DFT results

At the r2SCAN+rVV10 level, SnGe2Se3 (P2_1/m) shows a cell volume per atom of 24 Å³ per atom.
According to r2SCAN, Ti5P3 (Pnma) has a cell volume per atom of 15 Å³ per atom.
According to r2SCAN, BaSr12Ca5 (C2/m) has a cell volume per atom of 53 Å³ per atom.
At the r2SCAN level, Ti2NbRh (P4/mmm) shows a cell volume per atom of 16 Å³ per atom.
At the r2SCAN+rVV10 level, Ba2CuAuP2 (P-6m2) shows a cell volume per atom of 24 Å³ per atom.
According to r2SCAN, BaCaGa4O8 (P-31m) has a cell volume per atom of 14 Å³ per atom. Experiment gives BaCaGa4O8 (Imm2) a volume of 14.01 Å³/atom (293 K, diffraction).
According to r2SCAN, BaMgF6 (C2/m) has a cell volume per atom of 15 Å³ per atom.
According to r2SCAN, Ca6Au5Zn (Immm) has a cell volume per atom of 24 Å³ per atom.
According to r2SCAN, Ta2Nb5Fe (Pbam) has a cell volume per atom of 17 Å³ per atom.
At the r2SCAN level, SrPt2GeSb (P2_1/m) shows a cell volume per atom of 22 Å³ per atom.
According to r2SCAN, PdAu6Zn2 (C2/m) has a cell volume per atom of 16 Å³ per atom.
According to r2SCAN, ScNi2In (P63/mmc) has a cell volume per atom of 16 Å³ per atom.
According to r2SCAN, V3Rh5 (Amm2) has a cell volume per atom of 13 Å³ per atom.
At the r2SCAN level, Rh5Pt12Ag (C2/m) shows a cell volume per atom of 15 Å³ per atom.
According to r2SCAN, HfMnAl (Imma) has a cell volume per atom of 17 Å³ per atom.
At the r2SCAN level, ScMgIrPd (P4mm) shows a cell volume per atom of 16 Å³ per atom.